DFT results

tetragonal FeO [I4/mmm]; rMS-RPBEl (remark: not the ground state); volume 10 Å³ per atom; vs observed: FeO (R-3m): volume 10.05 Å³/atom (10 K, diffraction)
orthorhombic GaBNP [Cmm2]; rVV10; volume 17 Å³ per atom
trigonal In₃AlNSb₃ [P3m1]; HSE06 hybrid DFT; volume 28 Å³ per atom
tetragonal NbGe₂ [I4/mmm]; vdW-DF2; volume 18 Å³ per atom
rock-salt NbN; r2SCAN meta-GGA; volume 11 Å³ per atom; vs observed: volume 10.50 Å³/atom (diffraction)
tetragonal NbIr [P4/mmm]; r2SCAN meta-GGA; volume 16 Å³ per atom; vs observed: volume 15.67 Å³/atom (diffraction)
Hg2Cd2STe3 [Pmmm]; MACE-MPA-0 (machine-learned potential); volume 28 Å³ per atom
ZnAl2SnN4 [Pm]; r2SCAN meta-GGA; volume 12 Å³ per atom
trigonal Ni₂Pt [P3̄m1]; rMS-RPBEl; volume 12 Å³ per atom
tetragonal Au₂CuIn [I4/mmm]; MS1; volume 17 Å³ per atom
tetragonal WAl₈ [I4/mmm], -1% (001) biaxial strain; EAM (force field) (remark: doubtful: it relaxed to a cell whose proportions differ from the given one's by over 8%); volume 16 Å³ per atom
orthorhombic PtPd₂Al [Fmmm], +1% uniaxial strain parallel to [100]; EAM (force field) (remark: doubtful); volume 15 Å³ per atom
CsGeSbBr6 [P312]; HSE06 hybrid DFT; volume 42 Å³ per atom
MnCuCo4Sn2 [P4/mmm], -0.75% biaxial strain in the (001) plane; GGA-PBEsol; volume 13 Å³ per atom
triclinic C₂₆H₈Br₂F₁₄N₂O₄ [P1̄]; r2SCAN+D3(BJ); volume 11 Å³ per atom; vs observed: volume 11.57 Å³/atom (100 K, diffraction)
Zn3HgS4 [Pmm2]; HSE06 hybrid DFT; volume 21 Å³ per atom